{"formula": "CdP2", "sg": "P4_32_12, No. 96", "case": "on the lattice of ZnP2", "experimental value": "unstrained CdP2 (phase not stated): band gap = 2.02 eV", "xc": "HSE06@PBE", "theoretical band gap [eV]": 1.97}
{"formula": "Nb2CrSe4", "sg": "C2/m, No. 12", "experimental value": "volume = 19.17 Å³/atom (diffraction)", "xc": "SevenNet-0 (machine-learned potential)", "atomic volume [Å3/atom]": 19.6}